Task: estimate the r2SCAN result for cubic Si$_3$As$_4$ (P-43m, #215) (calculated at 600 K).
Answer: phonon thermal conductivity 9.6 W/m·K, isotopically pure lattice thermal conductivity 9.6 W/m·K, phonon thermal conductivity for a grain size of 100 nm 6.2 W/m·K, thermal diffusivity α (lattice only) 5.2 mm²/s, C$_V$ 1.86 MJ/(m³ K) and anharmonic linewidth/frequency (heat-capacity-weighted, %) 1.0

Q: What does r2SCAN give for monoclinic ZrAsO$_4$F (C2/m, #12) (calculated at 300 K)?
A: The phonon thermal conductivity is 4.7 W/m·K, the isotopically pure lattice thermal conductivity is 4.7 W/m·K, the phonon thermal conductivity for a grain size of 100 nm is 3.6 W/m·K, the thermal diffusivity α (lattice only) is 2.0 mm²/s, the C$_V$ is 2.35 MJ/(m³ K) and the anharmonic linewidth/frequency (heat-capacity-weighted, %) is 2.8.

Q: What does r2SCAN give for orthorhombic MgNaF$_3$ (Pnma, #62) (calculated at 300 K)?
A: The phonon thermal conductivity is 3.8 W/m·K, the isotopically pure lattice thermal conductivity is 3.8 W/m·K, the phonon thermal conductivity for a grain size of 100 nm is 3.3 W/m·K, the thermal diffusivity α (lattice only) is 1.2 mm²/s, the C$_V$ is 3.15 MJ/(m³ K) and the anharmonic linewidth/frequency (heat-capacity-weighted, %) is 3.6.

Task: estimate the r²SCAN+U result for monoclinic FeBa$_2$As$_2$O$_6$ (C2/m, #12) (calculated at 300 K).
Answer: κ$_L$,a 2.4 W/m·K, lattice contribution to the b-axis thermal conductivity 1.8 W/m·K and c-axis phonon thermal conductivity k$_{ph}$ 1.1 W/m·K

Task: estimate the r2SCAN result for ilmenite-type MgGeO$_3$ (calculated at 600 K).
Answer: κ$_L$,a 8.3 W/m·K, lattice contribution to the b-axis thermal conductivity 8.3 W/m·K and c-axis phonon thermal conductivity k$_{ph}$ 6.6 W/m·K

Task: estimate the r²SCAN+rVV10 result for Cd2Sn2AsP3 (C2) (at 600 K).
Answer: phonon thermal conductivity 5.1 W/m·K, isotopically pure lattice thermal conductivity 5.1 W/m·K, phonon thermal conductivity for a grain size of 100 nm 2.5 W/m·K, thermal diffusivity α (lattice only) 3.2 mm²/s, C$_V$ 1.57 MJ/(m³ K) and anharmonic linewidth/frequency (heat-capacity-weighted, %) 2.2

Q: What does r2SCAN give for monoclinic AgSbO$_3$ (C2/m, #12) (calculated at 300 K)?
A: The phonon thermal conductivity is 2.7 W/m·K, the isotopically pure lattice thermal conductivity is 2.7 W/m·K, the phonon thermal conductivity for a grain size of 100 nm is 2.1 W/m·K, the thermal diffusivity α (lattice only) is 1.2 mm²/s, the C$_V$ is 2.27 MJ/(m³ K) and the anharmonic linewidth/frequency (heat-capacity-weighted, %) is 3.0.

Q: What does r2SCAN give for hexagonal InScO$_3$ (P6$_3$/mmc, #194) (calculated at 600 K)?
A: The κ$_L$,a is 6.7 W/m·K, the lattice contribution to the b-axis thermal conductivity is 6.7 W/m·K and the c-axis phonon thermal conductivity k$_{ph}$ is 5.2 W/m·K.

Task: estimate the r²SCAN+U result for orthorhombic FeOF (Pnma, #62) (calculated at 600 K).
Answer: κ$_L$,a 2.7 W/m·K, lattice contribution to the b-axis thermal conductivity 5.5 W/m·K and c-axis phonon thermal conductivity k$_{ph}$ 3.2 W/m·K

Q: What does r²SCAN+rVV10 give for monoclinic GaS (C2/m, #12) (calculated at 300 K)?
A: The phonon thermal conductivity is 12 W/m·K, the isotopically pure lattice thermal conductivity is 13 W/m·K, the phonon thermal conductivity for a grain size of 100 nm is 6.8 W/m·K, the thermal diffusivity α (lattice only) is 7.2 mm²/s, the C$_V$ is 1.71 MJ/(m³ K) and the anharmonic linewidth/frequency (heat-capacity-weighted, %) is 0.55.
In experiments on GaS (P63/mmc), the thermal conductivity is 10 W/(m K) (single crystal, in the basal plane, 295 K, steady-state heat flow).

Task: estimate the r²SCAN+U result for orthorhombic VAlSr$_2$O$_5$ (Ima2, #46) (calculated at 600 K).
Answer: κ$_L$,a 2.0 W/m·K, lattice contribution to the b-axis thermal conductivity 2.6 W/m·K and c-axis phonon thermal conductivity k$_{ph}$ 3.1 W/m·K

Q: What does r2SCAN give for monoclinic SrRh$_2$Se$_4$O$_{12}$ (P2/m, #10) (calculated at 600 K)?
A: The phonon thermal conductivity is 2.5 W/m·K, the isotopically pure lattice thermal conductivity is 2.5 W/m·K, the phonon thermal conductivity for a grain size of 100 nm is 2.1 W/m·K, the thermal diffusivity α (lattice only) is 0.91 mm²/s, the C$_V$ is 2.72 MJ/(m³ K) and the anharmonic linewidth/frequency (heat-capacity-weighted, %) is 4.5.

Task: estimate the r²SCAN+rVV10 result for rhombohedral CuBiP$_2$Se$_6$ (R-3, #148) (calculated at 300 K).
Answer: κ$_L$,a 1.2 W/m·K, lattice contribution to the b-axis thermal conductivity 1.2 W/m·K and c-axis phonon thermal conductivity k$_{ph}$ 0.52 W/m·K

Q: What does r2SCAN give for SrLa2S2F4 (I4/mmm) (at 300 K)?
A: The phonon thermal conductivity is 3.8 W/m·K, the isotopically pure lattice thermal conductivity is 3.8 W/m·K, the phonon thermal conductivity for a grain size of 100 nm is 2.8 W/m·K, the thermal diffusivity α (lattice only) is 1.8 mm²/s, the C$_V$ is 2.09 MJ/(m³ K) and the anharmonic linewidth/frequency (heat-capacity-weighted, %) is 4.1.

Task: estimate the r²SCAN+U result for K2NiF4-type CoLaSrO$_4$ (I4mm, #107) (calculated at 600 K).
Answer: phonon thermal conductivity 3.7 W/m·K, isotopically pure lattice thermal conductivity 3.7 W/m·K, phonon thermal conductivity for a grain size of 100 nm 2.9 W/m·K, thermal diffusivity α (lattice only) 1.2 mm²/s, C$_V$ 3.08 MJ/(m³ K) and anharmonic linewidth/frequency (heat-capacity-weighted, %) 5.1

Task: estimate the r2SCAN result for monoclinic AlZn$_2$AsO$_6$ (C2/c, #15) (calculated at 300 K).
Answer: phonon thermal conductivity 11 W/m·K, isotopically pure lattice thermal conductivity 11 W/m·K, phonon thermal conductivity for a grain size of 100 nm 5.6 W/m·K, thermal diffusivity α (lattice only) 3.9 mm²/s, C$_V$ 2.91 MJ/(m³ K) and anharmonic linewidth/frequency (heat-capacity-weighted, %) 1.5

Task: estimate the r2SCAN result for orthorhombic NbNaO$_3$ (Pna2$_1$, #33) (calculated at 300 K).
Answer: κ$_L$,a 3.1 W/m·K, lattice contribution to the b-axis thermal conductivity 3.2 W/m·K and c-axis phonon thermal conductivity k$_{ph}$ 1.9 W/m·K

Q: What does r2SCAN give for monoclinic VGaO$_4$ (C2/m, #12) (calculated at 300 K)?
A: The phonon thermal conductivity is 5.2 W/m·K, the isotopically pure lattice thermal conductivity is 5.2 W/m·K, the phonon thermal conductivity for a grain size of 100 nm is 3.7 W/m·K, the thermal diffusivity α (lattice only) is 2.0 mm²/s, the C$_V$ is 2.67 MJ/(m³ K) and the anharmonic linewidth/frequency (heat-capacity-weighted, %) is 4.3.